DFT (PBE) predicts that zincite (ZnO) (-0.75% biaxial strain in the (0001) plane) has an energy difference ΔE with respect to the unstrained lattice of 0.998 meV per atom and an average in-plane stress (tensile positive) of -1.573 GPa.
rSCAN predicts that ScCu2InO4 (C2/m) (+3% biaxial strain in the (010) plane, other dimensions held) has a calculated minimum vertical band gap of 1.297 eV.
Measurements on CuInO2 (R-3m) find a volume of 13.60 Å³/atom (diffraction). PET-OMat-S (machine-learned potential) predicts that delafossite CuInO2 has a volume per atom of 14.2 Å³ per atom.
DFT (PBEsol) gives HfWO5 (Pmm2) (-1% biaxial strain in the (001) plane) a volume per atom of 13.8 Å³ per atom.
DFT (PBE) gives wolframite-type FeWO4 a magnetic moment of 0.67 Bohr magnetons per atom.
DFT (r2SCAN) predicts that Fe6CoPt (P4/mmm) has a DOS near EF (about ±0.2 eV) of 0.380 states/eV per atom, a spin polarization around the Fermi energy of -33.43 % and a maximum spin magnetic moment on a single atom of 3.146 Bohr magnetons.
Measurements on unstrained MnNi (Pm-3m) find a volume of 13.23 Å³/atom (diffraction). PET-OMat-S (machine-learned potential) gives B2 MnNi (Pm-3m) (-1.2% biaxial strain in the (110) plane) (remark: not the ground state) a volume per atom of 12.2 Å³ per atom.
PBE+U gives Co2Cr2O7 (Fdd2) a ΔEf of -1.58 eV per atom.
PBEsol0 predicts that Zn2SSe (P3m1) has a calculated energy gap of 3.00 eV.
Experimentally, CsMnF3 (Pm-3m) has an ordered moment of 4.77 μB (for Mn, 10 K, neutron powder diffraction). HSEsol gives cubic CsMnF3 (Pm-3m) a maximum spin magnetic moment on a single atom of 4.612 Bohr magnetons.
In the lab, SrAuBi (P63/mmc) shows a volume of 28.80 Å³/atom (diffraction). DFT (PBE) predicts that SrAuBi (P63/mmc) has a volume per atom of 30.8 Å³ per atom.
Experiment gives unstrained BN (zincblende, F-43m) a band gap of 6.4 eV (300 K, indirect). DFT (r2SCAN) gives BN (F-43m) (+2.4% uniaxial strain along [110], other dimensions held) a calculated energy gap of 4.72 eV.
PBE+D3 predicts that Hg3STe2 (P3m1) has a volume per atom of 32.3 Å³ per atom.
Measurements on NbN (phase not stated) find a formation enthalpy of -237.7 kJ/mol (298 K). SCAN gives NbN (P63mc) (remark: doubtful: it includes the strain energy of another functional's geometry) a ΔEf of -0.91 eV per atom.
PBE+D3(BJ) gives Ta2WMoS8 (Pmm2) (-1% biaxial strain in the (010) plane) a volume per atom of 17.8 Å³ per atom.
GFN1-xTB (tight binding) predicts that ZrTi3O8 (P-4m2) (+0.75% uniaxial strain along [110]) has a volume per atom of 11.0 Å³ per atom.